First-principles data

According to HSE06+D3(BJ), triclinic C10H4N2S2 in P-1, no. 2 (pressure: 4 GPa) has a cell volume per atom of 10 Å³/atom. When C10H4N2S2 (P-1) at ambient pressure is measured, the volume is 12.78 Å³/atom (173 K, diffraction).

At the r²SCAN level, tetragonal CuC4N6 in P42/mnm, no. 136 shows a cell volume per atom of 16 Å³/atom.

At the r²SCAN level, trigonal Al3PtNi2 in P3m1, no. 156 shows a cell volume per atom of 13 Å³/atom.

At the HSE06+D3(BJ) level, TaNbS4 in P-3m1 (-1% biaxial strain in the (0001) plane) shows a cell volume per atom of 18 Å³/atom.

According to PBEsol, Zr8Cu2FeNi in P422 has a cell volume per atom of 18 Å³/atom.

According to SOGGA, orthorhombic ZnTi2Zr2 in Cmmm, no. 65 has a cell volume per atom of 18 Å³/atom.

At the r²SCAN level, orthorhombic VTlF8 in Amm2, no. 38 (+2% uniaxial strain parallel to [001]) shows a cell volume per atom of 13 Å³/atom.

According to r²SCAN, α-NiMoO4 in C2/m (+2.4% biaxial strain in the (100) plane) has a cell volume per atom of 12 Å³/atom.

According to PBEsol, orthorhombic AgPS in Pnma, no. 62 (pressure: 1.5 GPa) has a cell volume per atom of 20 Å³/atom.

At the rev-vdW-DF2 level, rhombohedral GaInSe3 in R3m, no. 160 shows a cell volume per atom of 24 Å³/atom.

At the r²SCAN+rVV10 level, tetragonal Bi3AlNi12 in P4/mmm, no. 123 shows a cell volume per atom of 13 Å³/atom.

According to r²SCAN, tetragonal ordered Cd0.8Zn0.2S in I-4m2, no. 119 has a cell volume per atom of 24 Å³/atom.